First-principles data

Si8 W1 [I4/mmm, #139] / HSE06 hybrid DFT / density of states within about 0.2 eV of the Fermi energy: 0.281 states/eV per atom
LaCoZn3 [Pm-3m] / optB88-vdW+SOC / calculated bandgap: 0.00 eV
As2 Bi1 Ga1 Se2 Te4 [Pm, #6] / HSE06 hybrid DFT / calculated minimum direct band gap: 0.365 eV
Cd1 Pb4 S2 Se3 [R3m, #160], under 4 GPa pressure / PET-MAD-S 1.6 (machine-learned potential) / cell volume per atom: 25.3 Å3/atom
Mg3Hg4Se2Te5 [R3m], at 2 GPa / DFT (PBEsol) / cell volume per atom: 30.6 Å3/atom
Al1 As3 Ga1 In4 N3 [Cm, #8], under 5 GPa pressure / optB88-vdW / calculated bandgap: 0.00 eV
HfWO4 [C2/m] / HSE06 hybrid DFT (remark: doubtful: a missing or small moment may come from starting with too little spin, or none) / calculated bandgap: 0.45 eV
Mo3 S5 Se1 [R3, #146], at the lattice parameters of Sn3S5Se / HSE06 hybrid DFT / calculated bandgap: 1.17 eV
In1 N1 [P4_2/mnm, #136] / HSEsol / electron effective mass m*: 0.07 m0; vs experiment: In1 N1 (phase not stated): electron mass 0.07 m_e (Γ conduction band minimum)
Pd2CuSn [P4/mmm] / r2SCAN meta-GGA / cell volume per atom: 15.3 Å3/atom
Ag1 In1 Se2 [R-3m, #166], +1% axial strain in the [11-20] direction / r2SCAN meta-GGA / calculated bandgap: 0.00 eV; vs experiment: unstrained Ag1 In1 Se2 (I-42d): band gap 1.18 eV
RbKPb2As2 [P3m1] / PET-MAD-S 1.6 (machine-learned potential) (remark: without LO-TO splitting) / highest-frequency Γ mode without LO–TO splitting: 182 cm⁻¹
Fe2 Nb1 Zr3 [P4/mmm, #123] / HISS / density of states within about 0.2 eV of the Fermi energy: 0.417 states/eV per atom
zincblende CdSe [F-43m, #216] / r2SCAN meta-GGA / calculated bandgap: 1.02 eV; vs experiment: band gap 1.7 eV (sphalerite, 300 K, direct)
Li2SrNb2O7 [I4/mmm], +0.5% biaxial strain in the (001) plane / HSE06 hybrid DFT / cell volume per atom: 11.8 Å3/atom; vs experiment: unstrained Li2SrNb2O7 (I4/mmm): volume 11.76 Å³/atom (diffraction)
ordered Mg0.2Cd0.4Hg0.4Te [I-4m2, #119], -1% axial strain in the [001] direction / r2SCAN meta-GGA / cell volume per atom: 35.0 Å3/atom
Ba1 I1 La1 O6 [P312, #149], at the lattice parameters of BaLuO6I / HSE06 hybrid DFT / calculated bandgap: 4.07 eV
ordered YP0.25Sb0.75 [Cmmm, #65] / MACE-MPA-0 (machine-learned potential) / polycrystalline shear modulus in the Voigt-Reuss-Hill approximation: 40.18 GPa / Young's modulus E in the Hill approximation: 99.22 GPa / νH: 0.235 / vL (polycrystal): 4.572 km s⁻¹ / polycrystalline shear wave velocity: 2.692 km s⁻¹ / Debye characteristic temperature from elastic data: 292.0 K
antifluorite Mg2Ge [Fm-3m, #225], under biaxial strain of +2% in the (111) plane / r2SCAN meta-GGA / cell volume per atom: 22.1 Å3/atom
In1 Sb1 Se2 [R-3m, #166] / DFT-LDA / lowest q = 0 optical phonon frequency ν_opt (minus sign if imaginary): 66.80 cm⁻¹
Co1 Cs2 F1 S1 Se1 [Cm, #8] / r2SCAN+rVV10 / E_form: -1.42 eV per atom
TiBr2I2 [Cmmm], +1.8% shear strain between [001] and [100] / SCAN (remark: doubtful) / electron effective mass m*: 0.62 m0
C7H7NO2Se4 [P2_1/c, #14], at the lattice parameters of C7H7NO2S4 / r2SCAN+rVV10 / harmonic mean of the directional hole effective masses: 2.529 m0
ordered In0.2Al0.8P0.2Sb0.8 [I-4, #82] / DFT (PBEsol) / harmonic mean of the directional hole effective masses: 0.202 m0